PtP2O7 (P21/c): theory against experiment

Volume. In the lab it is 12.11 Å³/atom (diffraction). Calculations give 12.21 Å³/atom with r2SCAN meta-GGA.